Os (P63/mmc, No. 194) (-2% uniaxial strain parallel to [11-20]) was studied in PET-OMat-S (machine-learned potential) (remark: without LO-TO splitting), where its ω_max(Γ) equals 206 cm⁻¹.
CrVH (Cm, No. 8) ((001) biaxial strain, ε∥ = +4.5%, ε⊥ = 0) was studied in DFT (PBE), where its average DOS within approximately ±0.2 eV of the Fermi level equals 0.670 states/eV per atom, its mean Fermi speed equals 2.698 10⁵ m/s, its E(ε) − E(0) equals 46.83 meV per atom and its average in-plane stress (σxx + σyy)/2 (tensile > 0) equals 16.84 GPa.
MnRbOF3 (Pbam, No. 55) was studied in PBE+U, where its formation energy per atom equals -2.45 eV atom⁻¹.
Within DFT (r2SCAN), LuRbPI (R3m, No. 160) (pressurized to 4 GPa) is found to have an average electron effective mass of 0.69 m0.
In3BP2As2 (Cm, No. 8) was studied in DFT (PBE), where its formation energy per atom equals -0.01 eV atom⁻¹.
Ti8C5 (R-3m, No. 166) (+0.75% uniaxial strain parallel to [0001]) was studied in DFT (PBE), where its volume per atom equals 12.5 Å^3/atom.
An isolated sheet of SnZrSe4 (biaxial strain ε∥ = +3%) was studied in DFT (PBE) (remark: without LO-TO splitting), where its ω_max(Γ) equals 214 cm⁻¹.
Within DFT (r2SCAN), SbTaP2I2 (P-6m2, No. 187) (pressurized to 2 GPa) is found to have an average DOS within approximately ±0.2 eV of the Fermi level of 0.387 states/eV per atom.
Pr2Ni7P4 (Pmn21) was studied in DFT (PBE), where its formation energy per atom equals -0.84 eV atom⁻¹.
high quartz (SiO2) (biaxially strained by -1.6% in the (0001) plane) was studied in DFT (PBE) (remark: doubtful), where its directionally averaged hole effective mass (harmonic mean) equals 2.229 m0.
Within rev-vdW-DF2, SnGeSe2 (Cmc21, No. 36) is found to have a volume per atom of 25.7 Å^3/atom.
Al3Pt2 (P-3m1, No. 164) (keeping the Pt2Ga3 lattice) was studied in DFT (PBE), where its average DOS within approximately ±0.2 eV of the Fermi level equals 0.184 states/eV per atom, its direction-averaged ωp equals 5.295 eV, its basal-plane Drude plasma energy ħω_p equals 5.777 eV, its bare c-axis plasma frequency ωp,c equals 4.166 eV, its ⟨ρλ⟩ (orientational average) equals 17.63 10⁻¹⁶ Ω m² and its ρλ figure of merit for basal-plane transport equals 14.83 10⁻¹⁶ Ω m².
Experiment gives CuCl (zincblende, F-43m) a formation enthalpy of -134.7 kJ/mol (298 K). CuCl (I41/amd) was studied in PBE+D3(BJ), where its formation energy per atom equals -0.39 eV atom⁻¹.
AlFeLa2O6 (P4/mmm, No. 123) (pressurized to 3 GPa) was studied in DFT (PBE), where its cell parameter a equals 3.799 Å, its unit cell dimension c equals 7.671 Å, its ρ equals 6.848 g/cm³, its mean nearest-neighbour distance equals 2.053 Å, its shortest center-to-vertex distance in the Fe coordination polyhedron equals 1.900 Å and its first-shell Fe bond distance (max.) equals 1.951 Å.
CuAu-ordered Ga2AsP (P-4m2) (+1% biaxial strain in the (001) plane) was studied in GFN1-xTB (tight binding), where its volume per atom equals 23.4 Å^3/atom.
Al6Zr3Hf3C10 (P3m1, No. 156) (biaxially strained by +3% in the (11-20) plane) was studied in DFT (r2SCAN) (remark: doubtful), where its E(ε) − E(0) equals 29.37 meV per atom.
Within DFT (PBE), MgGeO3 (I4/mcm) (at 10 GPa) is found to have a ΔV/V0 of -4.833 %.
Experiment gives Au (Fm-3m) a bulk modulus of 169 GPa (298 K). Within DFT (PBE), Au (Fm-3m, No. 225) is found to have a bulk modulus B0 of 139 GPa.
AgLa (Pm-3m, No. 221) (keeping the ScAg lattice) was studied in DFT (PBEsol), where its ⟨ρλ⟩ (orientational average) equals 6.137 10⁻¹⁶ Ω m².
Within optB88-vdW, AlHfC2 (R-3m, No. 166) is found to have an average DOS within approximately ±0.2 eV of the Fermi level of 0.544 states/eV per atom and a mean Fermi speed of 4.515 10⁵ m/s.
Within DFT (PBE), Al10P8SbAs (Pm, No. 6) is found to have an average Al-site bond length (4 nearest neighbors) of 2.426 Å.
ScMgKN2 (P-4m2, No. 115) was studied in PBE+rVV10L, where its average electron effective mass equals 0.39 m0.
Measurements on WS2 (R3m) find a volume of 17.74 Å³/atom (diffraction). Within GFN1-xTB (tight binding), 3R-WS2 is found to have a volume per atom of 16.9 Å^3/atom.
Pb2TeS (Fmmm, No. 69) was studied in DFT (PBEsol), where its average DOS within approximately ±0.2 eV of the Fermi level equals 0.310 states/eV per atom.
Within DFT (PBE), GeSi5N8 (R-3m, No. 166) is found to have a cell parameter a of 5.561 Å, a unit cell dimension c of 13.69 Å, a ρ of 4.418 g/cm³, a mean nearest-neighbour distance of 1.828 Å, a shortest center-to-vertex distance in the Ge coordination polyhedron of 1.965 Å and a first-shell Ge bond distance (max.) of 1.965 Å.
PtGeSb2TeSe4 (Cm) was studied in DFT (PBE), where its formation energy per atom equals -0.13 eV atom⁻¹.
sulvanite-type TaCu3S4 (P-43m, No. 215) was studied in DFT (PBE), where its calculated min. direct gap equals 2.363 eV.
When unstrained GaSe (P63/mmc) is measured, the volume is 24.24 Å³/atom (diffraction). Within PBE+D3, γ-GaSe (biaxially strained by -2% in the (0001) plane) is found to have a volume per atom of 24.5 Å^3/atom.
Within DFT (PBEsol), BiNaO3 (R3c, No. 161) (keeping the NaNbO3 lattice) is found to have a mean nearest-neighbour distance of 2.066 Å and an average Bi-site bond length (6 nearest neighbors) of 2.071 Å.
Within LDA+SOC, an isolated sheet of TiSSe is found to have a vacuum work function of 5.61 eV.
Within DFT-LDA, GeSi9 (R3m, No. 160) (biaxially strained by -1.5% in the (0001) plane) is found to have a volume per atom of 19.6 Å^3/atom.
Within DFT (PBE), Sn4WTi (Fdd2, No. 43) (biaxially strained by +1.5% in the (001) plane) is found to have a volume per atom of 22.4 Å^3/atom.